HSE06 predicts that the α-quartz SiO₂(0001) surface (P3₂21, No. 154) (7.3 Å slab) has a calculated minimum direct band gap of 5.389 eV. When bulk SiO2 (P42/mnm) is measured, the optical gap is 8.75 eV (single crystal, 290 K, optical absorption threshold).
PET-OMat-S (machine-learned potential) gives zincblende CdO a mean atomic volume of 17 Å³/atom. Experiment gives CdO (Fm-3m) a volume of 12.94 Å³/atom (diffraction).